Computed values

Compound  Symmetry  System  Theory  Remark  Result  expt.
Sb₃As₅  R3m  -  SevenNet-l3i5 (machine-learned potential)  -  formation enthalpy 0.00 eV atom⁻¹  -
(001)-oriented Cr₂WSi₆ surface  C222  6.4 Å slab  PET-OMat-S (machine-learned potential)  -  surface energy per unit area 1.71 J/m²  -
(100)-oriented BiPdSb surface  P-1  8.0 Å slab  PBE  -  surface energy per unit area 0.56 J/m²  -
Na8TeSeO10  P1  -  rSCAN  doubtful: it includes the strain energy of another functional's geometry  formation enthalpy -1.56 eV atom⁻¹  -
Hf₂BaCaO₆  Amm2  -  SevenNet-0 (machine-learned potential)  -  V/N 14.3 A^3/atom  -
reidite (zirconium orthosilicate)  I4₁/a  (001) face, 13.1 Å slab  PBEsol  -  ionization potential (IP) 7.45 eV  -
(110)-oriented diamond cubic elemental silicon surface  Fd-3m  H-capped slab of thickness 5.8 Å  HSE06  -  EA 3.10 eV  -
MoTe2  P21/m  sheet, 2 layers  PBE+rVV10L  -  workfunction 4.49 eV  MoTe2 (1T' (monoclinic), P21/m): work function = 4.5 eV (film, UPS)